{"compound": "rubidium cadmium bromide (RbCdBr3)", "space_group": "P63/mmc, hexagonal", "method": "DFT (PBEsol)", "E_f [eV atom⁻¹]": -1.35, "lab value": "RbCdBr3 (Pnma): formation enthalpy -727 kJ/mol (by solution calorimetry)"}
{"compound": "hafnium molybdenum nitride (HfMoN2)", "space_group": "P-6m2, hexagonal", "method": "SevenNet-0 (machine-learned potential)", "E_f [eV atom⁻¹]": -1.05}
{"compound": "ZnGeN2", "space_group": "P-6m2, hexagonal", "method": "PBE+D3(BJ)", "E_f [eV atom⁻¹]": 0.66}
{"compound": "Mo2Fe2N", "space_group": "P4/mmm", "method": "DFT-LDA", "remark": "doubtful: it includes the strain energy of another functional's geometry", "E_f [eV atom⁻¹]": -0.17}
{"compound": "ordered Ta0.25Nb0.75N", "space_group": "Imm2, orthorhombic", "method": "r2SCAN meta-GGA", "E_f [eV atom⁻¹]": -1.38}
{"compound": "cubic ReO3", "system": "starting from the R-3c structure", "method": "r2SCAN meta-GGA", "E_f [eV atom⁻¹]": -1.76, "lab value": "formation enthalpy -588.9 kJ/mol (298 K, Barin thermochemical tables)"}
{"compound": "BiSb2Te3", "space_group": "P3m1", "method": "r2SCAN+rVV10", "remark": "doubtful: it includes the strain energy of another functional's geometry", "E_f [eV atom⁻¹]": -0.15}
{"compound": "hafnium ruthenium nitride (HfRuN2)", "space_group": "P-3m1, trigonal", "method": "LAK", "remark": "doubtful: it includes the strain energy of another functional's geometry", "E_f [eV atom⁻¹]": -0.41}
{"compound": "TaMoN2", "space_group": "P-6m2", "method": "DFT (PBE)", "E_f [eV atom⁻¹]": -0.57}
{"compound": "manganese platinum antimonide (MnPtSb)", "space_group": "F-43m, cubic", "method": "DFT-LDA", "E_f [eV atom⁻¹]": -0.15}
{"compound": "ZrLa2N2S2", "space_group": "P-6m2, hexagonal", "method": "SevenNet-l3i5 (machine-learned potential)", "E_f [eV atom⁻¹]": -1.43}
{"compound": "intermetallic La2Rh2In", "space_group": "P4/mbm, tetragonal", "method": "RPBE", "E_f [eV atom⁻¹]": -0.69}
{"compound": "Pb2ZrSnO6", "space_group": "P4mm", "method": "DFT (PBE)", "E_f [eV atom⁻¹]": -1.92}
{"compound": "FeRhPtAl", "space_group": "Pmmm", "method": "DFT (PBEsol)", "E_f [eV atom⁻¹]": -0.54}
{"compound": "barium cobalt tin telluride (BaCoSnTe4)", "space_group": "I-4, tetragonal", "method": "DFT (PBE)", "E_f [eV atom⁻¹]": -0.43}
{"compound": "intermetallic MgAg4Cd2Sn", "space_group": "R-3m, rhombohedral", "method": "TPSS", "remark": "doubtful: it includes the strain energy of another functional's geometry", "E_f [eV atom⁻¹]": -0.07}
{"compound": "intermetallic AgInSn", "space_group": "Amm2, orthorhombic", "method": "PET-OMat-S (machine-learned potential)", "remark": "doubtful: it relaxed to a cell whose proportions differ from the given one's by over 8%", "E_f [eV atom⁻¹]": 0.00}
{"compound": "scandium gallium nitride (Sc2GaN3)", "space_group": "I4/mmm, tetragonal", "method": "DFT-LDA", "E_f [eV atom⁻¹]": -1.61}
{"compound": "delta-TaN", "space_group": "Fm-3m", "method": "MACE-MPA-0 (machine-learned potential)", "E_f [eV atom⁻¹]": -0.90, "lab value": "TaN (phase not stated): formation enthalpy -59 kcal/mol (298 K)"}
{"compound": "potassium bismuth hafnium sulfide (KBiHf2S6)", "space_group": "P4/mmm, tetragonal", "method": "MACE-MPA-0 (machine-learned potential)", "E_f [eV atom⁻¹]": -1.03}
{"compound": "ordered MgSe0.4Te0.6", "space_group": "Cm, monoclinic", "method": "r2SCAN+D4", "remark": "doubtful: it includes the strain energy of another functional's geometry", "E_f [eV atom⁻¹]": -1.21}
{"compound": "potassium scandium zirconium oxide (KScZr2O6)", "space_group": "Amm2, orthorhombic", "method": "DFT (PBEsol)", "E_f [eV atom⁻¹]": -3.10}
{"compound": "zirconium titanium tantalum nitride (ZrTi2Ta2N5)", "space_group": "R3m, rhombohedral", "method": "r2SCAN meta-GGA", "E_f [eV atom⁻¹]": -1.57}
{"compound": "potassium bismuth niobium oxide (K2BiNbO6)", "space_group": "P4/mmm, tetragonal", "method": "DFT (PBE)", "remark": "doubtful: it includes the strain energy of another functional's geometry", "E_f [eV atom⁻¹]": -1.78}